r2SCAN0 gives orthorhombic perovskite BaO3Ti a theoretical band-gap energy of 4.70 eV. In the lab, BaO3Ti (perovskite, P4mm) shows a band gap of 3.22 eV.

HSE06@PBE predicts that a free-standing 2D crystal of MoS6W2 has a theoretical band-gap energy of 2.47 eV.

HSEsol gives wurtzite SZn [No. 186] (wurtzite input cell) a theoretical band-gap energy of 3.30 eV. In experiments on it, the band gap is 3.91 eV (2H, 2 K, gap at Gamma).

r2SCAN meta-GGA predicts that RuCuAl2 [Cmme] (+2.4% uniaxial strain along [100], other dimensions held) has a theoretical band-gap energy of 0.00 eV.

GGA-PBEsol gives CuFe2O4 [Fd-3m] a theoretical band-gap energy of 0.00 eV.

GGA-PBEsol predicts that CoNb2O6 [P42/mnm] (remark: doubtful: the gap is so narrow that the bands may be crossed or inverted) has a theoretical band-gap energy of 0.05 eV.

r2SCAN meta-GGA gives TaWCrN3 [P3m1] a theoretical band-gap energy of 0.00 eV.

HSE06@PBE predicts that a free-standing 2D crystal of Bi2GeTe4 has a theoretical band-gap energy of 1.38 eV.

GGA-PBE predicts that AlRu [Pm-3m] (on the lattice of ZrRu) has a theoretical band-gap energy of 0.00 eV.

GGA-PBE gives O6PbSrTi2 [No. 123] (cell parameters taken from BaSrTi2O6) a theoretical band-gap energy of 1.81 eV. When Pb0.5Sr0.5TiO3 (alloy) is measured, the optical gap is 3.55 eV (film).

B3PW91 gives Al3As3GaSb [No. 25] a theoretical band-gap energy of 2.04 eV.

rSCAN gives a free-standing 2D crystal of Se2SiSn2Te4 a theoretical band-gap energy of 0.00 eV.

GGA-PBE predicts that CCrHf [No. 62] has a theoretical band-gap energy of 0.00 eV.

GGA-PBEsol gives CdMn2O4 [I41/a] (remark: not the ground state; doubtful: the gap is so narrow that the bands may be crossed or inverted) a theoretical band-gap energy of 0.14 eV.

HSE06@PBE gives Al2Se3 [No. 169] (pressurized to 2 GPa) a theoretical band-gap energy of 2.92 eV. Experimentally, Al2Se3 (defect wurtzite, P63mc) at ambient pressure has a band gap of 3.1 eV (300 K).

GGA-PBE predicts that BaHfO6SrTi [No. 47] (+0.5% (001) biaxial strain) has a theoretical band-gap energy of 2.30 eV.

PBE+D3 gives ceria (CeO2) [No. 225] a theoretical band-gap energy of 1.88 eV. As measured, it has a band gap of 3.2 eV (fluorite, single crystal, UV-visible absorption).

GFN1-xTB (tight binding) predicts that Ge3Si [P-3m1] (+1.6% uniaxial strain along [0001], other dimensions held) has a theoretical band-gap energy of 0.00 eV.

HSE06 hybrid DFT predicts that Al4As3Sb [No. 25] (cell parameters taken from Ga4As3Sb) has a theoretical band-gap energy of 1.52 eV.

GGA-PBE gives Mg3Zn5O8 [Amm2] a theoretical band-gap energy of 1.69 eV.

HSE06 hybrid DFT gives CuPt-ordered AsGa2P (under uniaxial strain of +1.6% in the [0001] direction) a theoretical band-gap energy of 1.50 eV. When unstrained AsGa2P (alloy, F-43m) is measured, the band gap is 2.0 eV (300 K).

HSE06@PBE predicts that KLiNb2O6 [No. 146] (-3% (0001) biaxial strain) has a theoretical band-gap energy of 6.02 eV.

HSE06@PBE gives Li2Na2OSe3 [No. 156] a theoretical band-gap energy of 1.14 eV.

r2SCAN+D3(BJ) predicts that Bi2Sb4Te9 [No. 164] (-3% (0001) biaxial strain) has a theoretical band-gap energy of 0.40 eV.